First-principles data

trigonal MgSe$_2$Zn (P3m1) was studied in PBE (remark: doubtful: it includes the strain energy of another functional's geometry), where its formation energy equals -0.95 eV per atom.
Measurements on GaAs (F-43m) find an ionisation energy of 5.47 eV (vacuum-cleaved surface). The (10-10) surface of wurtzite GaAs (P63mc) (13.9 Å film) was studied in PBE0@PBE, where its ionization potential equals 5.57 eV.
Within HSE06@PBE, a sheet of Sn2AsBr (Pmn21) (1 layer) is found to have an electron affinity of 4.42 eV.
LaYAl2O6 (I-42m) was studied in PBEsol, where its lattice constant a equals 5.262 Å, its lattice constant c equals 7.546 Å, its density equals 6.004 g/cm³, its mean distance to the nearest neighbour equals 1.995 Å and its mean distance from Al to its 6 nearest neighbours equals 1.896 Å.
GeSi5N8 (Pm) was studied in PBEsol, where its mean distance from Si to its 4 nearest neighbours equals 1.744 Å.
Within revPBE, tetragonal NiRuSi$_4$ (P4/mmm) is found to have a density of states within about 0.4 eV of the Fermi level of 0.358 states/eV per atom.
Within r²SCAN, InGa2As3 (I-4m2) is found to have a volume of 24.6 Å³ per atom.
Within rVV10, tetragonal N$_3$NbTi$_2$ (I4/mmm) (remark: doubtful: it includes the strain energy of another functional's geometry) is found to have a formation energy of -1.46 eV per atom.
Within PBE, a neutral Ta vacancy in D022 TaAl3 (I4/mmm) (36-atom cell) is found to have a mean outward shift of the defect site's first shell of neighbours of -0.033 Å and a largest shift of a host atom of 0.133 Å.
The (010) surface of FeNiB2 (Pmc21) (11.7 Å film) was studied in r²SCAN (remark: doubtful: it includes the strain energy of another functional's geometry), where its surface energy equals 2.96 J/m².
Within MACE-MPA-0 (machine-learned potential), a neutral O vacancy (6-fold site) in Na2Zn2O3 (P21/c) (28-atom cell, from the pure elements) is found to have a formation energy of 4.29 eV.
Within r²SCAN, Sn substituting for Nb in Nb2O5 (Pbam) (1 in 8) is found to have a lattice constant a of 5.650 Å, a lattice constant b of 12.26 Å, a lattice constant c of 3.579 Å, a mean distance from the doped site to its 5 nearest neighbours of 2.001 Å and a change in volume per atom of 2.920 %.
Within PBE, $\mathrm{v_{O}}^{0}$ in tetragonal IrO$_2$ (iridium dioxide) (P4$_2$/mnm) (Ir-rich case, periodic cell with 24 atoms) is found to have a formation energy of 2.11 eV.
Within r²SCAN, the (100) surface of orthorhombic YCrO$_3$ (yttrium orthochromite) (Pnma) (8.4 Å thick film) (remark: not the ground state) is found to have a largest spin moment on one atom of 2.826 μB.
Within PBE, $\mathrm{Cd_{Cu}}$ in rhombohedral Ba$_2$ClCuO$_2$ (R$\bar{3}$m) (1 in every 4 substituted) is found to have a net spin moment of the cell of 0.999 μB and a largest spin moment on one atom of 0.304 μB.
Within PBEsol, $\mathrm{Si_{i}}^{0}$ in trigonal CGeSiSn (P3m1) (36 atoms/cell) is found to have a density of states within about 0.4 eV of the Fermi level of 0.162 states/eV per atom.
Within PBE, cubic Al$_3$As$_4$Ga (Pm$\bar{3}$m) is found to have a density of 4.935 g/cm³, a mean distance to the nearest neighbour of 2.666 Å, a lattice constant a of 5.331 Å, a mean distance from Al to its 6 nearest neighbours of 2.666 Å and a mean distance from Ga to its 6 nearest neighbours of 2.666 Å.
Within PBEsol, the (110) surface of MnFePdNi (P4mm) (3.8 Å film) is found to have a mean distance to the nearest neighbour of 2.429 Å, a distance between the film's outermost nuclei of 2.068 Å and a shortest distance between two atoms of 2.323 Å.
$\mathrm{v_{Mg}}^{0}$ in cubic Mg$_3$O$_4$Zn (Pm$\bar{3}$m) (32 atoms/cell) was studied in PBE+D3(BJ)+U, where its calculated widest gap near the Fermi level equals 3.172 eV and its calculated gap between filled and empty levels equals 0.000 eV.
monoclinic S$_4$SnTi (C2/m) was studied in PBE+D3(BJ), where its mean spacing of the layers equals 5.574 Å.
Within LDA, $\mathrm{Cd_{Al}}$ in trigonal Al$_2$Si$_2$Sr (P$\bar{3}$m1) (1 in every 12 substituted) (remark: doubtful: it includes the strain energy of another functional's geometry) is found to have a substitution energy of 0.61 eV.
triclinic GeO$_7$ScSiY (P1) was studied in MACE-MPA-0+D3(BJ) (machine-learned potential), where its transverse speed of sound in a polycrystal equals 3.599 km/s and its elastic Debye temperature equals 513.5 K.
$\mathrm{Cd_{Zn}}$ in B2 MnZn (Pm$\bar{3}$m) (1 in every 16 substituted) was studied in r2SCAN+rVV10 (remark: doubtful: it includes the strain energy of another functional's geometry), where its substitution energy equals 0.65 eV.
The (110) surface of tetragonal Al$_2$CoNi (P4/mmm) (4.0 Å thick film) was studied in RPBE, where its calculated band gap equals 0.00 eV.
When ZnSe (F-43m) is measured, the formation enthalpy is -163 kJ/mol, or -0.8447 eV/atom (298 K). tetragonal ZnSe (zinc(II) selenide) (P4$_2$/mnm) was studied in PBE, where its formation energy equals -0.66 eV per atom.
Within SevenNet-0 (machine-learned potential), orthorhombic NbP$_3$TaW (Amm2) is found to have an elastic Debye temperature of 351.3 K.
In experiments on the (110) surface of InP (F-43m), the electron affinity is 4.4 eV ((110) face, derived from the photoelectric threshold). Within PBE, the (110) surface of zinc-blende InP (F-43m) (4.2 Å film) is found to have an electron affinity of 3.58 eV.
Within PBEsol, monoclinic As$_2$GaIn$_2$N$_8$Sc$_3$ (Pm) is found to have a density of states within about 0.4 eV of the Fermi level of 0.078 states/eV per atom.
The (110) surface of orthorhombic Ge$_2$Si$_2$TaTi (F222) (8.5 Å thick film) was studied in PBEsol, where its calculated band gap equals 0.00 eV.
Within PBEsol, orthorhombic GeNi$_4$Si (Pmn2$_1$) is found to have a lattice constant a of 3.732 Å, a lattice constant b of 5.007 Å and a lattice constant c of 7.092 Å.
Within LDA, monoclinic S$_6$Sn$_2$Zr (C2/m) is found to have a calculated smallest direct gap of 0.638 eV.
A 2D slab of tetragonal ZrSiTe (zirconium silicon telluride) (P4/nmm) (2-layer stack) was studied in HSE03, where its calculated band gap equals 0.00 eV.